Within PBE+D4, a sheet of antimony telluride (biaxially strained in plane by +2%) (remark: without LO-TO splitting) is found to have a highest phonon wavenumber at q = 0 (without LO–TO splitting) of 171 cm⁻¹.
Within PET-OMAD-S (machine-learned potential), TlPI4 (space group Cmmm) (remark: without LO-TO splitting) is found to have a highest phonon wavenumber at q = 0 (without LO–TO splitting) of 257 cm⁻¹.
Ca2Cl3Br (space group P3m1) was studied in PET-MAD-S 1.6+D3(BJ) (machine-learned potential) (remark: without LO-TO splitting), where its highest phonon wavenumber at q = 0 (without LO–TO splitting) equals 295 cm⁻¹.
B1 indium nitride was studied in PET-OMAD-S (machine-learned potential) (remark: without LO-TO splitting), where its highest phonon wavenumber at q = 0 (without LO–TO splitting) equals 296 cm⁻¹. Experimentally, InN (F-43m) has a highest zone-centre phonon of 457 cm⁻¹ (film, Raman scattering).